DFT results

Q: What does DFT (PBEsol) give for AlBN2 (#115) (remark: doubtful)?
A: The c-axis phonon thermal conductivity κph at T = 300 K is 96.11 W/(m·K).

Task: estimate the r2SCAN meta-GGA result for Tl2AsBi (#122) (remark: doubtful: two programs disagree under PBEsol; metallic, and in good metals electrons carry most of the heat; the lattice part leaves out scattering by electrons, so may be too high).
Answer: c-axis phonon thermal conductivity κph at T = 300 K 0.561 W/(m·K)

Q: What does r2SCAN meta-GGA give for InGaAl3As5 (#160) (remark: doubtful)?
A: The c-axis phonon thermal conductivity κph at T = 300 K is 12.89 W/(m·K).

Task: estimate the r2SCAN meta-GGA result for B2NSb (I-42d) (remark: doubtful).
Answer: c-axis phonon thermal conductivity κph at T = 300 K 21.67 W/(m·K)

Q: What does r2SCAN meta-GGA give for Hg2Zn2S3Se (#160) (remark: doubtful)?
A: The c-axis phonon thermal conductivity κph at T = 300 K is 0.406 W/(m·K).

Task: estimate the r2SCAN meta-GGA result for LiYOS (P4/nmm) (remark: doubtful: two programs disagree under PBEsol).
Answer: c-axis phonon thermal conductivity κph at T = 300 K 3.591 W/(m·K)

Q: What does DFT (PBEsol) give for GeSi5C6 (#115) (remark: doubtful)?
A: The c-axis phonon thermal conductivity κph at T = 300 K is 105.7 W/(m·K).

Task: estimate the DFT (PBEsol) result for MgCdSTe (#160) (remark: doubtful).
Answer: c-axis phonon thermal conductivity κph at T = 300 K 4.296 W/(m·K)

Q: What does r2SCAN meta-GGA give for MgZn2Se3 (#186) (remark: doubtful)?
A: The c-axis phonon thermal conductivity κph at T = 300 K is 9.302 W/(m·K).
In experiments on MgZn2Se3 (alloy, P63mc), the thermal conductivity is 2.287 W/(m K) (295 K, photopyroelectric calorimetry).

Task: estimate the r2SCAN meta-GGA result for aluminium monoxycarbide (Al2CO) (#166) (remark: doubtful).
Answer: c-axis phonon thermal conductivity κph at T = 300 K 14.08 W/(m·K)

Task: estimate the r2SCAN meta-GGA result for Mg2Cd4ZnTe7 (#160) (remark: doubtful).
Answer: c-axis phonon thermal conductivity κph at T = 300 K 3.777 W/(m·K)

Q: What does DFT (PBEsol) give for Al7P3As2Sb2 (#160) (remark: doubtful)?
A: The c-axis phonon thermal conductivity κph at T = 300 K is 10.94 W/(m·K).